Simulation summary

formula	symmetry	system	experiment	functional	result
cubic mercuric fluoride	-	in the CdF$_2$ lattice	-	HSE06@PBE	calculated smallest direct gap 2.946 eV
In2AlAs2Sb	I-4m2	-	-	PET-MAD-S 1.6 (machine-learned potential)	elastic constant C44 36.26 GPa; Poisson's ratio (Hill average) 0.290; Vickers hardness (empirical estimate) 4.164 GPa; longitudinal speed of sound in a polycrystal 4.253 km/s; transverse speed of sound in a polycrystal 2.314 km/s; elastic Debye temperature 251.9 K
hafnium monosilicide	Cmmm	-	HfSi (Pnma): volume = 16.97 Å³/atom (diffraction)	LDA	volume 16.6 Å³ per atom
WMoTe4	P-6m2	-	-	HSE06	calculated smallest direct gap 1.391 eV